crystal, symmetry, case, method, remark, result, experimental value
In2SSe2, #156, under 6 GPa pressure, MACE-MPA-0+D3(BJ) (machine-learned potential), -, volume 21.8 Å³/atom, -
SnGeO4, #65, ε_biax = -0.5% in the (001) plane, PBEsol, -, lowest optical phonon at the zone centre (negative if imaginary) 112.8 cm⁻¹, -
RuPtCu2Al8, #21, ε_biax = -1.5% in the (001) plane, TPSS, -, computed band gap 0.00 eV, -
SbTe4, #124, "(001) biaxial strain, ε∥ = +2.4%, ε⊥ = 0", PBEsol, -, "mean in-plane stress, positive in tension 2.585 GPa", -
cubic SrTiO3, Pm-3m, at 7.5 GPa, WC, -, computed smallest direct gap 2.195 eV, "SrTiO3 (perovskite, Pm-3m) at ambient pressure: smallest direct gap 3.75 eV (ellipsometry)"
wurtzite SnC, -, ε_biax = +1.5% in the (0001) plane, PW91, -, electron effective mass 0.07 m_e, -
WTaAl10, #149, -, PBEsol, doubtful, density of states within about 0.4 eV of the Fermi level 0.280 states/eV per atom, -
GaScO3, #8, -, PBEsol, doubtful, hole mass (harmonic mean over directions) 2.048 m_e, -
Hf3Se5Te, -, "isolated sheet, εxx = +1.6%, other strain components zero, x ∥ shortest lattice vector", PBE, -, mean distance to the nearest neighbour 2.708 Å; height between the outermost atoms 3.385 Å; shortest distance from Se to its first shell of neighbours 2.681 Å; longest distance from Se to its first shell of neighbours 2.700 Å, -
FeCoPt, #12, -, PBEsol, -, lattice constant a 8.596 Å; lattice constant b 2.641 Å; lattice constant c 7.315 Å; density 13.63 g/cm³; mean distance to the nearest neighbour 2.566 Å; β of the conventional cell 114.6 °, -
WReS2Se2, #187, "(11-20) biaxial strain, ε∥ = +1.6%, ε⊥ = 0", PBE+D3(BJ), -, "density of states within about 0.2 eV of the Fermi level 0.402 states/eV per atom; energy relative to the unstrained cell 3.821 meV/atom; mean in-plane stress, positive in tension 2.196 GPa", -
MnMo3P4, #187, -, PBEsol, -, lattice constant a 3.191 Å; lattice constant c 12.22 Å; density 7.188 g/cm³; mean distance to the nearest neighbour 2.371 Å; shortest distance from Mn to its first shell of neighbours 2.266 Å; longest distance from Mn to its first shell of neighbours 2.266 Å, -